When sodalite-type Ca4Al6O13 (start: r²SCAN) is calculated with GW (G0W0@r²SCAN), the calculated band gap is 6.75 eV.
When NaBa4Al2B8O18Br3 (P42nm) is calculated with an estimate of Ce³⁺'s light (PBEsol ΔSCF and a learned potential's force constants, scaled to measurement), the estimated Ce³⁺ 5d→4f emission energy is 3.65 eV.
We ran RPBE on the (001) Sr2Cu3O5 surface (No. 65) and found that its E_ads(O) from RPBE is 1.84 eV.
We ran r2SCAN on Li3SrMnN3 (No. 148) and found that its ρ is 3.67 g/cc, its energy above the lowest-energy combination of other phases is -18 meV per atom and its cohesive energy is 3.78 eV/atom.
When the (0001) ScBC surface (No. 194) is calculated with RPA, on RPBE's structures, the adsorption energy of CO in the random phase approximation is -1.24 eV.
When a neutral platinum-site vacancy in hexagonal PtPb is calculated with r²SCAN with the RPA's correction, the formation energy of a neutral Pt vacancy including the random phase approximation correction is 0.97 eV.
We ran r2SCAN on ZrNiAl (P-62m) and found that its V/N is 15.8 A^3/atom.
We ran r2SCAN on La2ZnTiO6 (No. 14) and found that its ρ is 6.54 g/cc, its energy above the lowest-energy combination of other phases is -2 meV per atom and its cohesive energy is 6.37 eV/atom.
When the (001) SrCaSi surface (No. 62) is calculated with the study of adsorption in HSE06 (starting from r²SCAN's structures) (remark: at this coverage), the ΔE_H* (HSE06) is -0.36 eV.
When Pt5Cd (No. 65) is calculated with r²SCAN+rVV10, the rigidity modulus is 69 GPa and the E is 190 GPa.
When MnRh6Zn5 (No. 65) is calculated with r²SCAN, from the Fermi surface, the average Drude plasma frequency is 3.60 eV.
We ran HSE06 on Tl2SnO3 (Pnma) and found that its calculated band gap is 1.83 eV.
We ran r²SCAN+U on SrMo4O12 (No. 229) and found that its enthalpy of formation is -2.11 eV/atom.
When Li3CuO3 (No. 136) is calculated with r2SCAN, the enthalpy of formation is -1.63 eV/atom.
When Sr16Sc31SbO64 (Cm) is calculated with r2SCAN, the V/N is 12.7 A^3/atom.
When the (111) CsScO2 surface (No. 227) is calculated with r2SCAN, the E_surf is 0.63 J/m^2.
In the lab, ZnAs2 (P21/c) shows a band gap of 0.92 eV and a density of 5.08 g/cm³. When ZnAs2 (No. 14) is calculated with HSE06, the calculated min. direct gap is 0.90 eV, the calculated band gap with SOC is 0.89 eV, the ρ is 5.04 g/cc and the energy above the lowest-energy combination of other phases is -89 meV per atom.
When Sm3ThN4 (Cmmm) is calculated with r2SCAN, the V/N is 16.4 A^3/atom.
We ran r²SCAN+rVV10 on RbPbBr3 (No. 63) and found that its B0 is 21 GPa.
When ordered ZnTe0.25S0.75 (No. 215) is calculated with r2SCAN, the enthalpy of formation is -0.82 eV/atom.
When an interstitial boron atom in SrAg9Ga2 (No. 141) is calculated with r2SCAN, the binding energy of a single interstitial B atom is -2.02 eV, the volume change on inserting one B atom is 9.9 Å3 and the Δμ_tot of the cell upon incorporation of a single B atom is 0.00 μ_B.
When titanite-type CaAlTaO5 is calculated with PBEsol, the net magnetization is 0.00 μ_B/atom.
We ran r²SCAN+rVV10 on PbSb2O6-type CaSb2O6 and found that its rigidity modulus is 59 GPa and its E is 152 GPa.
We ran r2SCAN on the (001) surface of Pd3Zn (I4/mmm) and found that its E_surf is 1.63 J/m^2.
When K2Si4O9 (No. 2) is calculated with DD-r²SCANH, the smallest vertical gap relative to the band gap Eg, both from DD-r2SCANH is 0.09 eV.
When Ti3GaC (No. 221) is calculated with PBEsol, the enthalpy of formation is -0.68 eV/atom.
When Ca2Nd2NiMnO8 (No. 4) is calculated with r2SCAN, the Wulff area fraction of the main facet family is 30 %.
We ran r2SCAN on SnTaO3 (No. 5) and found that its B0 is 72 GPa.
We ran r2SCAN on Ni6ZnSb (No. 187) and found that its V/N is 11.8 A^3/atom.
We ran r2SCAN on CaTi4N6 (No. 12) and found that its V/N is 11.6 A^3/atom.
When Gd12Ta3SbO28 (No. 12) is calculated with r2SCAN, the enthalpy of formation is -3.50 eV/atom.
We ran r2SCAN on PdIrO4 (No. 10) and found that its largest atomic magnetic moment is 0.43 μ_B, its saturation magnetization is 0.00 T, its magnitude of the spin polarisation of the Fermi-level density of states is 0.00 % and its energy gain of the FM state over the most stable alternative spin configuration is -33 meV per magnetic atom.